DFT results

Formula & Space group & Case & Method & Remark & Result & measured \\
\hline
BeNiScO4 & #62 & double counting: following, bands: pbesol, kelvin: 300 & PBEsol+DMFT at 300 K, paramagnetic & - & band gap of the paramagnetic state from DMFT 0.0 eV; maximum persistent local moment μ_loc (one Cartesian component, paramagnetic DMFT) 0.98 μB; maximum DMFT instantaneous local moment √⟨m_z²⟩ 1.35 μB & - \\
YRuVO6 & #53 & - & r²SCAN & - & magnetization M 0.0 Bohr magnetons per atom & - \\
PbHg2F6 (11-20) & #150 & - & r²SCAN & - & surface formation energy 0.3 J/m2 & - \\
Rh2ZrS5 & #2 & - & r²SCAN+rVV10 & - & V/N 18 A^3/atom & - \\
Y2CuHfO6 & P4/mmm & - & r²SCAN & the magnetic order is undecided & magnetization M 0.1 Bohr magnetons per atom & - \\
Tl2Sn2S3 & #15 & - & r²SCAN+rVV10 & - & crystallographic density Dx 6.44 g/cc; energy above the convex hull of competing phases -9 meV per atom; cohesive energy 3.47 eV/atom & Tl2Sn2S3 (monoclinic): density = 6.55 g/cm³ (X-ray) \\
Mn4Fe2Ge5 & #72 & - & the learned potential PET-OMATPES, at its own relaxed structure and not DFT's & - & V0 (MLIP-relaxed structure) 14.00 A^3/atom; MLIP formation energy (MLIP-relaxed structures) -0.146 eV/atom; formation energy with respect to competing phases, with relaxations and energies from the same ML interatomic potential 54 meV per atom & - \\
FePtInO5 & #160 & - & r²SCAN+U & - & largest local moment 3.72 μB; net magnetization 0.00 T; energy gain of the FM state over the most stable alternative spin configuration -187 meV per magnetic atom & - \\
K3LiMg2Mn2Zn7P8Te & #8 & - & HSE & - & computed Eg (direct) 1.69 eV & - \\
La2NiMnO6 & P-1 & - & r²SCAN+U & - & largest local moment 2.58 μB; net magnetization 0.16 T; energy gain of the FM state over the most stable alternative spin configuration -46 meV per magnetic atom & La2NiMnO6 (P21/c): saturation moment per atom = 0.424 μB (polycrystal, magnetisation at 5 K and 5 T); La2NiMnO6 (double perovskite): ordered moment = 3 μB (ceramic, for Mn, neutron diffraction) \\
AlSeF7 & #9 & - & r²SCAN & - & crystallographic density Dx 3.07 g/cc; energy above the convex hull of competing phases 54 meV per atom; cohesive energy 4.03 eV/atom & - \\
AsTeSe & P1 & - & optB86b-vdW & - & magnetization M 0.0 Bohr magnetons per atom & - \\
Cu2SiS3 & #36 & - & r²SCAN & - & bulk modulus B 88 GPa & - \\
Y8Si & #189 & - & r²SCAN & - & crystallographic density Dx 4.41 g/cc; energy above the convex hull of competing phases 58 meV per atom; cohesive energy 4.36 eV/atom; electronic DOS g(EF) 0.74 per eV per atom & - \\
ZrNbWN5 & Pnma & - & r²SCAN & - & heat of formation -1.0 eV/atom & - \\
Y4TiSb5 & Pmmn & - & r²SCAN+rVV10 & - & largest local moment 0.48 μB; net magnetization 0.00 T; magnitude of the spin polarisation of the Fermi-level density of states 0.00 %; energy gain of the FM state over the most stable alternative spin configuration -11 meV per magnetic atom & - \\